DFT results

DFT (PBEsol) predicts that the (1 1 0) tetragonal TiAg2Al surface [P4/mmm, No. 123] (thickness t = 6.3 Å) has a magnetic moment per atom of 0.12 Bohr magnetons per atom.

r2SCAN meta-GGA gives a neutral vacant Fe site in tetragonal FePd2Au [P4/mmm, No. 123] (supercell of 32 atoms) a DOS near EF (about ±0.4 eV) of 0.576 states/eV per atom, a spin polarization near the Fermi level of -54.61 %, a total spin magnetic moment of the cell of 27.63 μB and a highest spin magnetic moment among all atomic sites of 3.378 μB.

HSE06 hybrid DFT gives a (10-10) film of MgSc2SnO6 (~9 Å thick, indexed on the ordered crystal's axes, outermost Sc replaced by Ga) a calculated direct band gap of 2.341 eV.

HSE06 hybrid DFT predicts that the (0001) rhombohedral Ti3Nb2Al2 surface [R-3m, No. 166] (thickness t = 20.0 Å) has a DOS near EF (about ±0.2 eV) of 0.834 states/eV per atom.

PET-OMAD-S (machine-learned potential) gives Zn substituting for In in Rh3In [I4/mmm] (1 in 8) a substitution energy of 0.07 eV.

Experimentally, Zn3V2O8 (Cmce) has a band gap of 2.96 eV (powder, UV-vis absorption edge with integrating sphere). DFT (PBEsol) predicts that rhombohedral Zn3V2O8 [R-3m, No. 166] has a calculated E_gap of 2.67 eV.

r2SCAN meta-GGA predicts that the (1 1 0) tetragonal MnAgAl2 surface [P4/mmm, No. 123] (thickness t = 5.9 Å) has a surface energy per unit area of 1.39 J/m^2.

r2SCAN+rVV10 gives La substituting for Sr in tetragonal Sr2IrNiO6 [I4/m, No. 87] (sublattice concentration 1/8) a total spin magnetic moment of the cell of 19 μB and a highest spin magnetic moment among all atomic sites of 1.750 μB.

DFT-LDA gives S substituting for Br (site 1 of 2) in CsYIn2Br6 [R3] (1 in 18) a total spin magnetic moment of the cell of 1 μB and a highest spin magnetic moment among all atomic sites of 0.249 μB.

HSE06 hybrid DFT gives Sb substituting for Cu in chalcopyrite CuGaTe2 (sublattice concentration 1/8) (remark: doubtful) a substitution energy of 3.96 eV.

HSE06 hybrid DFT predicts that a neutral vacant Pt site in tetragonal Y5Pt2Ag [I4/mcm, No. 140] (supercell of 32 atoms) has a DOS near EF (about ±0.4 eV) of 0.853 states/eV per atom.

r2SCAN meta-GGA gives Cu substituting for Co (site 8 of 8) in trigonal Ir3Rh5Co8 [P3m1, No. 156] (12.5% Cu-doped) a DOS near EF (about ±0.4 eV) of 0.940 states/eV per atom, a spin polarization near the Fermi level of -26.67 %, a total spin magnetic moment of the cell of 15.35 μB and a highest spin magnetic moment among all atomic sites of 2.132 μB.